Calculated properties

1. Ca4GdO(BO3)3 (gadolinium calcium oxoborate) (Cm, #8): DFT (PBE) volume 12.8 Å³/atom [measured: volume 12.49 Å³/atom (diffraction)]
2. Ca2MgSi2O7 (P-421m): r2SCAN+D4 volume 12.6 Å³/atom [measured: volume 12.81 Å³/atom (300 K, diffraction)]
3. alpha-CdSO4 (Pmn21): r2SCAN meta-GGA volume 12.2 Å³/atom [measured: volume 12.12 Å³/atom (diffraction)]
4. CsSnI3 (Pnma): BEEF-vdW (remark: it relaxed far from the starting structure) volume 50.1 Å³/atom [measured: volume 43.59 Å³/atom (300 K, diffraction)]
5. orthorhombic dibarium silicate: PBE0 volume 16.0 Å³/atom [measured: volume 15.84 Å³/atom (diffraction)]
6. SrMn2As2 (P-3m1, #164): PBE0 volume 23.9 Å³/atom
7. Heusler Ru2MnGa (Fm-3m, #225): revTPSS volume 13.0 Å³/atom
8. Os (osmium) (P63/mmc, #194): PBE0 volume 13.8 Å³/atom [measured: volume 13.99 Å³/atom (diffraction)]
9. Ce3Ga3Ge2O10S3 (P-62c, #190): DFT (PBE) volume 16.0 Å³/atom
10. Dy4GaSbS9 (Aea2): PBE+D3 volume 21.2 Å³/atom [measured: volume 21.73 Å³/atom (293 K, diffraction)]
11. inverse Heusler Fe2CoSi (F-43m, #216): HSE06 hybrid DFT volume 11.7 Å³/atom
12. beta-MnS (F-43m): AM05 volume 19.4 Å³/atom [measured: volume 21.95 Å³/atom (diffraction)]
13. orthorhombic elemental iodine (Cmce, #64): HSE06 hybrid DFT volume 48.6 Å³/atom [measured: volume 42.63 Å³/atom (diffraction)]
14. Ag7PbP3S12 (P21/c, #14): RPBE (remark: it relaxed far from the starting structure) volume 25.3 Å³/atom [measured: volume 21.37 Å³/atom (293 K, diffraction)]
15. ThOTe (P4/nmm): r2SCAN+D4 volume 21.8 Å³/atom [measured: volume 21.47 Å³/atom (diffraction)]
16. Y-123 (yttrium barium cuprate): r2SCAN meta-GGA volume 13.2 Å³/atom [measured: volume 13.33 Å³/atom (diffraction)]
17. Sn4As3 (R-3m, #166): r2SCAN+D3 volume 24.8 Å³/atom [measured: volume 24.76 Å³/atom (diffraction)]
18. BiCu3S3 (P212121): r2SCAN-L volume 19.4 Å³/atom [measured: volume 19.26 Å³/atom (diffraction)]
19. cubic scandium(III) oxide (Ia-3, #206): HSE06+D3 volume 11.6 Å³/atom [measured: volume 11.89 Å³/atom (296 K, diffraction)]
20. Eu2ZnGe2OS6 (P-421m, #113): DFT (PBEsol) volume 21.6 Å³/atom
21. Tl2Hg3Se4 (C2/c): DFT (PBEsol) volume 27.2 Å³/atom [measured: volume 27.26 Å³/atom (293 K, diffraction)]
22. iridarsenite (iridium diarsenide): BLYP volume 19.1 Å³/atom [measured: volume 17.34 Å³/atom (diffraction)]
23. langasite-type strontium tantalum gallium silicate: BLYP volume 14.1 Å³/atom [measured: volume 13.15 Å³/atom (diffraction)]
24. ZrPd (Cmcm): DFT-LDA volume 18.1 Å³/atom
25. Hf3Si2 (P4/mbm): r2SCAN+D3 volume 17.7 Å³/atom
26. LaSbS2Br2 (P21/c, #14): B3LYP (remark: it relaxed far from the starting structure) volume 35.0 Å³/atom [measured: volume 28.48 Å³/atom (diffraction)]
27. beta-NaFeO2-type lithium selenogallate: vdW-DF3-opt2 volume 23.4 Å³/atom [measured: volume 22.98 Å³/atom (diffraction)]
28. LiBa4Ga5Se12 (P-421c, #114): optB86b-vdW volume 27.7 Å³/atom [measured: volume 27.35 Å³/atom (93 K, diffraction)]
29. IrS2 (iridium disulphide) (Pnma, #62): revTPSS volume 16.7 Å³/atom [measured: volume 16.54 Å³/atom (diffraction)]
30. Sr2CuO2Br2 (I4/mmm, #139): RPBE (remark: it relaxed far from the starting structure) volume 25.8 Å³/atom [measured: volume 19.50 Å³/atom (diffraction)]
31. post-perovskite calcium iridate: HSEsol volume 11.0 Å³/atom [measured: volume 11.34 Å³/atom (diffraction)]
32. Ni3S2 (R32): OFR2 volume 13.0 Å³/atom [measured: volume 13.60 Å³/atom (diffraction)]